Calculated properties

- MgCd3Zn2O6 (P3m1): vdW-DF-cx (remark: doubtful: it includes the strain energy of another functional's geometry) heat of formation -1.5 eV per atom
- Ga2AlBSb4 (Cm): DFT-PBEsol heat of formation 0.1 eV per atom
- ZrTiWC (P-6m2): DFT-PBE (remark: doubtful: it includes the strain energy of another functional's geometry) heat of formation -0.2 eV per atom
- Fe2PtNi5 (Pmmm): PET-OMat-S (machine-learned potential) heat of formation -0.1 eV per atom
- demicheleite-(Cl) (BiSCl): r2SCAN+D4 (remark: doubtful: it includes the strain energy of another functional's geometry) heat of formation -0.8 eV per atom; vs measured: formation enthalpy -208 kJ/mol (give or take 0.023, at 298 K, from decomposition pressures)
- Nb3AlC2 (P6_3/mmc): DFT-PBE (remark: doubtful: it includes the strain energy of another functional's geometry) heat of formation -0.6 eV per atom
- NbMoSi4 (Cmme): LAK (remark: doubtful: it includes the strain energy of another functional's geometry) heat of formation -0.3 eV per atom
- Co8NiB2Si4 (I-42m): DFT-PBE heat of formation -0.5 eV per atom